Calculated properties

At the DFT-PBEsol level, Ag3PS4 [Pmn21] shows an atomic volume of 21 Å³/atom. Experiment gives it a volume of 21.32 Å³/atom (diffraction).
According to DFT-HSE06, Ni3Ge [P63/mmc, hexagonal] has a lowest optical phonon frequency at Γ (imaginary shown as negative) of 21.37 cm-1.
According to rev-vdW-DF2, TiWSSe3 [P3m1, trigonal] has an atomic volume of 21 Å³/atom.
At the DFT-PBEsol level, CaZnGeS4 [I-4] shows a CBM effective mass of 0.49 m₀.
At the MS0 level, AlB2-type scandium diboride shows a mean density of states in a window of roughly ±0.2 eV centred on E_F of 0.285 states/eV per atom and a Fermi velocity averaged over the Fermi surface of 6.119 10⁵ m/s.
At the DFT-r2SCAN level, In2GaAl3As6 [P3m1, trigonal] shows a formation energy per atom of -0.5 eV/atom.
At the PBE0 level, KSeBiS [Cm, monoclinic] (remark: doubtful: the cell is unstable against strain in DFT) shows a Voigt–Reuss–Hill shear modulus of 6.47 GPa, a Young's modulus E in the Hill approximation of 16.42 GPa, an isotropic Poisson ratio (VRH) of 0.268, a polycrystalline longitudinal elastic wave velocity v_l of 2.150 km/s, a transverse sound velocity v_t of the polycrystalline aggregate of 1.210 km/s and a Debye characteristic temperature from elastic data of 124.1 K.
At the DFT-HSE06 level, TlPd5As [P4/mmm, tetragonal] (same cell size and shape as CdPd5As) (remark: without LO-TO splitting) shows a maximum zone-center phonon frequency (no LO-TO splitting) of 240 cm-1.
At the DFT (LDA) level, Cs2TaOBrCl4 [I4mm] shows a formation energy per atom of -2.3 eV/atom.
At the PET-OMat-S (machine-learned potential) level, SnZrSe4 [I-4, tetragonal] shows a formation energy per atom of -0.7 eV/atom.
According to HSE12s, Ti6PtAl [Pm-3] has a mean density of states in a window of roughly ±0.2 eV centred on E_F of 0.730 states/eV per atom.
According to r2SCAN+rVV10, niobium pentoxide (Nb2O5) [C2/m, monoclinic] (under uniaxial strain of +0.8% in the [100] direction) (remark: doubtful: it relaxed to a cell whose proportions differ from the given one's by over 8%) has an E_strain of 0.147 meV/atom and a uniaxial stress σ (positive in tension) of 0.359 GPa.